Ca$_{2}$PtP (space group Amm2) by LDA => density of states within about 0.2 eV of the Fermi level 0.565 states/eV per atom, mean Fermi velocity 2.991 10⁵ m/s
Ti$_{4}$PtAg (space group Cmmm) by HSE06 (remark: doubtful: it relaxed to a cell whose proportions differ from the given one's by over 8%) => elastic Debye temperature 328.7 K
InSbSSe$_{2}$ (space group P3m1) by r2SCAN+D3(BJ) => lowest optical phonon at the zone centre (negative if imaginary) 41.28 cm⁻¹
RhBr3 (space group C2/m) by HSE06+D3 => lattice constant a 6.303 Å, lattice constant b 10.93 Å, lattice constant c 6.521 Å, density 5.313 g/cm³, mean distance to the nearest neighbour 2.473 Å, β of the conventional cell 107.5 ° [lab value: a = 6.27, b = 10.85, c = 6.35 Å (cell quoted from ICSD 28245, on the paper's own axes), density = 5.56 g/cm³ (monoclinic)]
PtPbF6 (space group R-3) by PBEsol => bulk modulus 12 GPa
GaAl$_{2}$BN$_{4}$ (space group I$\bar{4}$2m), under 9 GPa pressure by HSE06 => calculated band gap 4.4 eV
V$_{2}$Ir$_{3}$Mg (space group P4/mmm) by r2SCAN => density of states within about 0.2 eV of the Fermi level 0.886 states/eV per atom, Drude plasma energy (mean over directions) 5.523 eV, Drude plasma energy (in the basal plane) 5.916 eV, Drude plasma energy (along c) 4.637 eV, resistivity times mean free path, ρλ (mean over directions) 8.051 10⁻¹⁶ Ω m², resistivity times mean free path, ρλ (in the basal plane) 6.737 10⁻¹⁶ Ω m²
LaZnSi (space group P4/nmm), constrained to the LaZnAl lattice by HISS => density of states within about 0.2 eV of the Fermi level 0.665 states/eV per atom
AlNi$_{3}$Pt$_{4}$ (space group I4/mmm) by PBEsol => net magnetic moment 0.3 μB per atom
Ca$_{2}$LaTaO$_{6}$ (space group R$\bar{3}$) by PBEsol => lowest optical phonon at the zone centre (negative if imaginary) 117.1 cm⁻¹, mean electronic relative permittivity 4.436, long-wavelength refractive index (mean over directions) 2.106, birefringence (extraordinary less ordinary index) -0.004
Hf$_{3}$TaN (space group Pm$\bar{3}$m) by WC => formation energy -0.7 eV per atom
ZrMoZn4 (space group F-43m), +1% biaxial strain in the (111) plane, other dimensions held by r2SCAN => mean distance to the nearest neighbour 2.655 Å, shortest distance from Zn to its first shell of neighbours 2.505 Å, longest distance from Zn to its first shell of neighbours 2.554 Å
SrScGa (space group P4/nmm) by GAM (remark: doubtful: it relaxed to a cell whose proportions differ from the given one's by over 8%) => density of states within about 0.2 eV of the Fermi level 1.029 states/eV per atom
GeSi2 (space group I41/amd), -2% uniaxial strain along [100] by GLLB-SC => calculated smallest direct gap 0.700 eV
PtPdSe$_{4}$ (space group C2/m), biaxially strained by +1.5% in the (100) plane by vdW-DF-cx => density of states within about 0.2 eV of the Fermi level 0.360 states/eV per atom
ZrHfGe$_{2}$Sb$_{2}$ (space group P4mm), constrained to the ZrNbGe$_{2}$Sb$_{2}$ lattice by rSCAN => density of states within about 0.2 eV of the Fermi level 0.307 states/eV per atom